{"compound": "zirconium monosilicide(112)", "space_group": "I4_1/amd", "method": "r²SCAN", "surface energy γ [J m-2]": 1.58}
{"compound": "rock-salt BaTe", "space_group": "Fm-3m", "method": "r2SCAN+rVV10", "volume [A^3/atom]": 43.2, "experiment": "volume = 42.62 Å³/atom (diffraction)"}
{"compound": "Al2Ta4C3", "space_group": "P-3m1", "method": "r²SCAN", "enthalpy of formation [eV atom⁻¹]": -0.57}
{"compound": "Nb6Li3O11", "space_group": "P-3m1", "method": "r²SCAN", "remark": "the magnetic order is undecided", "largest atom-resolved magnetic moment [μ_B]": 0.17, "spontaneous magnetization [T]": 0.15, "absolute spin polarisation at the Fermi level [%]": 95, "min(E_non-FM) − E_FM [meV per magnetic atom]": 0.0}
{"compound": "GaBe8Zn3Te12", "space_group": "P1", "method": "r2SCANh", "net magnetization [μ_B/atom]": 0.00}
{"compound": "AlMgLiTeO6", "space_group": "R3", "method": "r²SCAN", "density [g cm⁻³]": 4.84, "cohesive energy per atom [eV atom⁻¹]": 4.86}
{"compound": "KV3O8", "space_group": "P21/m", "method": "r2SCAN+rVV10", "enthalpy of formation [eV atom⁻¹]": -2.56}
{"compound": "BaCaPd3PtTl2In2", "space_group": "Pm", "method": "PBEsol", "B_0 [GPa]": 73}
{"compound": "LiMg2Hf2TaN6", "space_group": "Fddd", "method": "r²SCAN", "enthalpy of formation [eV atom⁻¹]": -1.54}
{"compound": "In4AgLi3S8", "space_group": "P-4", "method": "r²SCAN", "elastic shear modulus [GPa]": 17, "elastic modulus (E) [GPa]": 45}
{"compound": "In5La3O12", "space_group": "Ia-3d", "method": "r²SCAN", "enthalpy of formation [eV atom⁻¹]": -2.52}
{"compound": "SnNi16Si7O32", "space_group": "P-43m", "method": "r2SCAN+U", "elastic shear modulus [GPa]": 100, "elastic modulus (E) [GPa]": 259}